DFT results

Co3PdPtNi3 (#69) by MVS -> magnetic moment 1.16 μB/atom
ordered Ba0.5Sr0.5ZrO3 (#25) by SevenNet-l3i5+D3(BJ) (machine-learned potential) -> Hill shear modulus 77.76 GPa, VRH Young's modulus 198.4 GPa, Poisson's ratio (Voigt–Reuss–Hill average) 0.276, polycrystalline longitudinal elastic wave velocity v_l 6.684 km s⁻¹, polycrystalline transverse sound velocity 3.720 km s⁻¹, θ_D from elastic constants 501.4 K
Si2CO6 (#5), (001) biaxial strain, ε = +1% by DFT-PBEsol -> strain energy 0.723 meV per atom, avg. in-plane stress (+ = tension) 1.531 GPa
calcium thioaluminate (CaAl2S4) (#97), -0.8% [100] uniaxial strain by DFT-r2SCAN -> harmonic mean of the directional hole effective masses 1.144 mₑ, strain energy 0.206 meV per atom, σ_uniaxial (tensile > 0) -0.325 GPa
Ir3Co4 (#71), at 9 GPa by DFT-PBEsol -> density of electronic states g(E) within roughly 0.2 eV on either side of the Fermi level 1.277 states/eV per atom, spin polarization near the Fermi level -4.55 %, highest spin magnetic moment among all atomic sites 0.963 μ_B
Sc4TeSe5 (C2), +1.2% uniaxial strain along [100] by DFT-HSE06 -> volume 25.4 A^3/atom
Ba2ZnO3 (#71), +2% [100] uniaxial strain by rigid-ion Morse (force field) (remark: doubtful: it relaxed to a cell whose proportions differ from the given one's by over 8%) -> volume 17.7 A^3/atom; vs measured: unstrained Ba2ZnO3 (C2/c): volume 17.36 Å³/atom (diffraction)
ordered PbS0.4Se0.2Te0.4 (#107), at 2 GPa by evGW0@PBEsol -> theoretical min. direct gap 0.580 eV
ordered Ga0.875Al0.125Te0.375Se0.625 (#156) by DFT (LDA) -> harmonic mean of the directional hole effective masses 0.170 mₑ
LaAgTiO4 (#129), at 3 GPa by DFT-r2SCAN -> volume 13.1 A^3/atom; vs measured: LaAgTiO4 (P4/nmm) at ambient pressure: volume 13.31 Å³/atom (diffraction)
CsScMnI6 (#149), (0001) biaxial strain, ε_∥ = +3%, ε_⊥ = 0 by PBEsol+DMFT -> largest lasting magnetic moment of any d shell in the paramagnetic regime 4.857 μ_B, max. instantaneous d moment 4.872 μ_B
Cu3AsS4 (#121), (100) biaxial strain, ε = -2.4% by DFT-PBEsol -> theoretical band-gap energy 0.00 eV; vs measured: unstrained Cu3AsS4 (I-42m): band gap 1.2 eV
BaMgNi5P2 (P4/mmm), -0.5% uniaxial strain along [110] by PBEsol+DMFT -> largest lasting magnetic moment of any d shell in the paramagnetic regime 0.099 μ_B, max. instantaneous d moment 0.973 μ_B, quasiparticle mass enhancement 1/Z 1.372
β-beryllium nitride, (0001) biaxial strain, ε = +3% by rMS-RPBEl -> volume 7.3 A^3/atom; vs measured: unstrained Be3N2 (Ia-3): volume 6.75 Å³/atom (diffraction)
CuAgPtNiAl4 (#47) by rMS-RPBEl (remark: doubtful: it includes the strain energy of another functional's geometry) -> E_form -0.51 eV atom⁻¹
Ni3In (#194) by AM05 -> magnetic moment 0.13 μB/atom